crystal; space group; system; functional; remark; result; lab value
La4BiAs2Te; Imma, No. 74; -; DFT-r2SCAN; -; cell volume per atom 32.6 A^3/atom; -
C6H5ClN2; P-1; -; HSE06+D3; -; calculated min. direct gap 3.555 eV; -
Pb2HfNbO6; Fm-3m, No. 225; -; OFR2; -; D(E) averaged from about 0.2 eV below to about 0.2 eV above E_F 0.432 states/eV per atom; -
Sn4C5; C2/m, No. 12; -; DFT-r2SCAN; -; D(E) averaged from about 0.2 eV below to about 0.2 eV above E_F 0.555 states/eV per atom; -
CoNiAg2; P-6m2, No. 187; -; TM; doubtful: it includes the strain energy of another functional's geometry; E_f 0.37 eV/atom; -
ordered Ga0.5Al0.5P0.5As0.5; Pmm2, No. 25; -; QSGW; -; calculated bandgap energy 2.14 eV; -
Tl2SnSe3; P-1, No. 2; -; PET-OMAD-S (machine-learned potential); -; E_f -0.34 eV/atom; -
Fe3Ni2; R-3m, No. 166; -; DFT-HSE06; -; E_f -0.04 eV/atom; -
CuZrF6; P-3; -; mBEEF; doubtful: it includes the strain energy of another functional's geometry; total-energy difference E − E(ordered R-3) 92.33 meV per atom; -
MnCo2Pd9; P4/mmm, No. 123; in the MnCo2Ni9 lattice; DFT-HSE06; -; net magnetic moment μ 0.97 μ_B/atom; -
Ta4CoFe3; P4/mmm, No. 123; -; DFT-PBEsol; without LO-TO splitting; highest Γ-point phonon frequency 219 cm⁻¹; -
CaBi2TiO6; P-6m2, No. 187; -; DFT-HSE06; -; calculated min. direct gap 1.429 eV; -
Cu5Au5Sn2; P2; at 10 GPa; DFT-PBEsol; -; D(E) averaged from about 0.4 eV below to about 0.4 eV above E_F 0.278 states/eV per atom; -
C4H6Cl10Si4; P-1, No. 2; at 4 gigapascals; r2SCAN+D3(BJ); -; cell volume per atom 15.3 A^3/atom; C4H6Cl10Si4 (P-1) at ambient pressure: volume 18.94 Å³/atom (293 K, diffraction)
WCo2Ni2Al5; R3m; -; PET-OMat-S (machine-learned potential); -; lowest zone-centre optic mode frequency (negative when imaginary) 97.33 cm⁻¹; -
Ba2CaNbS6; C2/m; -; SevenNet-0 (machine-learned potential); -; lowest zone-centre optic mode frequency (negative when imaginary) 39.93 cm⁻¹; -
Y3Ni2Hg3; P-62m, No. 189; -; DFT (LDA); -; D(E) averaged from about 0.2 eV below to about 0.2 eV above E_F 0.632 states/eV per atom; -
ordered Cd2Mg0.5Hg0.5BeTe4; Imm2, No. 44; applied [001]–[010] shear of +3.6%; PBE0; -; calculated bandgap energy 2.32 eV; -
Zn2GeO4; I-42d, No. 122; -; PBEsol+U; -; cell volume per atom 11.3 A^3/atom; Zn2GeO4 (R-3): volume 13.41 Å³/atom (diffraction)
KHf2Cl6; P-31m, No. 162; -; DFT-r2SCAN; -; E_f -1.79 eV/atom; -
LaYO3; Imma; -1% biaxial strain in the (100) plane; DFT-HSE06; -; "a-axis length 6.045 Å; b 8.588 Å; c-axis lattice parameter 5.847 Å; calculated density 6.035 g cm⁻³; mean distance to the closest neighbouring atom 2.244 Å; d_min(La–first shell) 2.290 Å"; -
VHf2TaSi4; Pmmm, No. 47; at 12 gigapascals; DFT-PBEsol; -; D(E) averaged from about 0.2 eV below to about 0.2 eV above E_F 0.460 states/eV per atom; -
CuAuSn6; R-3, No. 148; -; DFT-PBEsol; -; bulk modulus B 66 GPa; -
NpCuPO; P4/nmm, No. 129; -; rMS-RPBEl; doubtful: it includes the strain energy of another functional's geometry; E_f -1.31 eV/atom; -
RuNi2Si4; R-3m, No. 166; -; DFT-PBEsol; -; E_f -0.43 eV/atom; -
Ag4TiGeS6; Cm, No. 8; at 8 gigapascals; DFT-PBEsol; -; "calculated density 5.972 g cm⁻³; mean distance to the closest neighbouring atom 2.327 Å; ⟨d⟩ from the Ti site to its 4 NNs 2.355 Å"; -
AgInSeS; R3m, No. 160; -; r2SCAN+D4; doubtful: the gap is so narrow that the bands may be crossed or inverted; calculated bandgap energy 0.09 eV; -
PtCo5Al6; Cmmm; at 4 GPa; PBEsol+DMFT; -; calculated bandgap energy 0.00 eV; -
USAs; P4/nmm, No. 129; -; PBEsol+SOC; doubtful; "D(E) averaged from about 0.2 eV below to about 0.2 eV above E_F 1.315 states/eV per atom; max. atomic spin moment m_s 1.459 μB; maximum absolute m_orb over all atomic sites 1.810 μB"; ordered moment 1.2 μB (ZrSiS type, for U)
TaTiCo6; Pmm2; -2% biaxial strain in the (001) plane; EAM (force field); -; "strain-induced change in total energy 8.332 meV per atom; average of the two in-plane principal stresses (tension taken as positive) -5.471 GPa"; -
KBe4As3; P4/mmm, No. 123; -; DFT-r2SCAN; -; cell volume per atom 17.4 A^3/atom; -
Ga3In4As4Sb3; R3m, No. 160; (0001) biaxial strain, ε = +1%; SOGGA11; -; cell volume per atom 29.3 A^3/atom; -